Computed values

Co3NiCu3Zn [P-6m2] by MACE-MPA-0 (machine-learned potential) => compression modulus 161 GPa
BiFeO3 [R3c], +2% biaxial strain parallel to (10-10) by HSEsol => net spin moment 1.0 Bohr magnetons per atom [measured: BiFeO3 (perovskite): saturation moment per atom 0.01 μB (in a saturating field, 5 K, weak ferromagnetism of canted antiferromagnet, epitaxial film, SQUID magnetometry)]
ordered PbSe0.25Te0.75 [C2/m] by r²SCAN => avg. NN distance at the Pb site (6 neighbors) 3.224 Å
delafossite AgTaN2 [R-3m], +1% biaxial strain in the (11-20) plane, other dimensions held by r²SCAN => directional harmonic mean hole mass ⟨1/m_h*⟩⁻¹ 0.352 m_0, elastic strain energy 3.724 meV atom⁻¹, ⟨σ_∥⟩ (tension positive) 4.641 GPa
TiNbCu4 [F-43m], +3% biaxial (001) strain at constant perpendicular cell length by PW91 => near-Fermi-level density of states (DOS, window half-width ≈ 0.2 eV) 1.705 states/eV per atom
anatase-type SnO2 [I41/amd] by GW (G₀W₀@PBE) => calculated band gap 3.1 eV [measured: SnO2 (rutile, P42/mnm): band gap 3.7 eV (0 K)]
MgCdZn2S4 [Cm] by SevenNet-0 (machine-learned potential) => formation energy from the elements -0.9 eV/atom
Ba2NbSnO6 [P4/mmm], pressurized to 10 GPa by SevenNet-l3i5 (machine-learned potential) => volume per atom 14 Å³/atom
rhombohedral BaTiO3 [R3m] by GGA-PBE => calculated band gap 2.6 eV [measured: BaTiO3 (tetragonal perovskite): band gap 3.2 eV (approximate value)]
Cd2AgIn [F-43m] by vdW-DF-C09 => near-Fermi-level density of states (DOS, window half-width ≈ 0.2 eV) 0.353 states/eV per atom, average band velocity magnitude at E_F 13.07 10⁵ m/s
Sc3BN4 [P3m1] by DFT-LDA => formation energy from the elements -1.5 eV/atom
HfSiO4 [F-43m] by GGA-PBEsol (remark: doubtful: it includes the strain energy of another functional's geometry) => formation energy from the elements -3.0 eV/atom [measured: HfSiO4 (I41/amd): formation enthalpy -2050 kJ/mol (powder, 298 K, drop solution calorimetry)]
wurtzite ZnS by Stillinger-Weber (force field) => volume per atom 20 Å³/atom [measured: volume 19.81 Å³/atom (diffraction)]
FeV4TaO12 [Cmmm] by r²SCAN (remark: not the ground state; doubtful: it includes the strain energy of another functional's geometry) => formation energy from the elements -2.6 eV/atom
ordered IrGe0.25Si0.75 [R3] by PET-OMat-S (machine-learned potential) => formation energy from the elements -0.5 eV/atom
Y2GeO5 [C2/c], +0.8% biaxial strain parallel to (001) by GGA-PBE (remark: doubtful) => directional harmonic mean hole mass ⟨1/m_h*⟩⁻¹ 2.101 m_0
AsAl2B3N6 [Amm2] by PBE+D3(BJ) => volume per atom 11 Å³/atom
CuHgO2 [P3m1] by DFT-LDA => near-Fermi-level density of states (DOS, window half-width ≈ 0.2 eV) 0.753 states/eV per atom, average band velocity magnitude at E_F 2.020 10⁵ m/s
ScBa2TaO6 [Pmm2] by SevenNet-l3i5 (machine-learned potential) (remark: without LO-TO splitting) => top zone-centre optical mode 717 cm^-1
rock-salt LaSb by GGA-PBEsol (remark: without LO-TO splitting) => top zone-centre optical mode 126 cm^-1
VTeF2 [P4/mmm] by GGA-PBEsol (remark: not the ground state) => near-Fermi-level density of states (DOS, window half-width ≈ 0.2 eV) 0.807 states/eV per atom, average band velocity magnitude at E_F 2.580 10⁵ m/s, degree of spin polarisation around E_F 80.71 %, largest local spin magnetic moment μ_spin 1.379 μB
ordered Ir2Si0.5Ge0.5 [P-6m2] by GGA-PBE => near-Fermi-level density of states (DOS, window half-width ≈ 0.2 eV) 0.499 states/eV per atom
SiSn [Fm-3m] by r²SCAN => formation energy from the elements 0.4 eV/atom
cubic perovskite PbSnO3 by PBE0@PBE => calculated direct band gap 5.121 eV [measured: PbSnO3 (Fd-3m): band gap 2.8 eV (powder, UV-vis diffuse reflectance)]